Simulation summary

EuSc3O5 (Cmcm) by DFT-r2SCAN -> density ρ 5.54 g cm⁻³, E_hull (compound itself excluded from the hull) 38 meV/atom, cohesive energy (E_coh) 6.69 eV atom⁻¹, N(EF) 0.17 per eV per atom
Hg3VS2F6 (C2/m) by r²SCAN+rVV10 -> volume 17.7 Å³/atom
Cs2Ba4I9 (cesium barium iodide) (P-1) by r²SCAN+rVV10 -> volume 47.0 Å³/atom
TlAlO2 (thallium aluminum oxide) (Fd-3m) by DFT-PBE -> volume 16.5 Å³/atom; vs experiment: TlAlO2 (R-3m): volume = 14.90 Å³/atom (diffraction)